When bcc V is calculated with OFR2, the volume is 13.1 Å³/atom. When it is measured, the volume is 13.86 Å³/atom (diffraction).

We ran DFT (LDA) on monticellite (MgCaSiO$_4$) (Pnma) and found that its formation energy is -3.30 eV/atom. Experiment gives MgCaSiO4 (Pnma) a formation enthalpy of -2261.9 kJ/mol (298 K).

We ran vdW-DF2 on NH$_6$AsO$_4$ (I$\bar{4}$2d) and found that its lattice constant a is 7.774 Å and its lattice constant c is 7.895 Å. In the lab, it shows a = 7.694, c = 7.718 Å (tetragonal, paraelectric).

We ran optB86b-vdW on Nb$_5$Si$_3$ (I4/mcm) and found that its lattice constant a is 6.581 Å and its lattice constant c is 11.872 Å. In experiments on it, a = 6.57, c = 11.884 Å (α, tetragonal, Cr5B3 type).

We ran r2SCAN0 on epsilon-TeI$_4$ and found that its formation energy is -0.12 eV/atom. When TeI4 (phase not stated) is measured, the formation enthalpy is -45.18 kJ/mol (298.15 K, vapour pressure).

We ran BLYP on ZrCuRbSe$_3$ (Cmcm) and found that its formation energy is -1.17 eV/atom.

When tetragonal TlSe is calculated with rVV10, the lattice constant a is 8.162 Å and the lattice constant c is 7.179 Å. As measured, it has a = 8.04, c = 7.01 Å (TlSe type).

When fluorite-type SrCl$_2$ (Fm$\bar{3}$m) is calculated with revPBE+D3, the formation energy is -2.70 eV/atom. As measured, SrCl2 (Fm-3m) has a formation enthalpy of -828.9 kJ/mol (cubic, 298 K).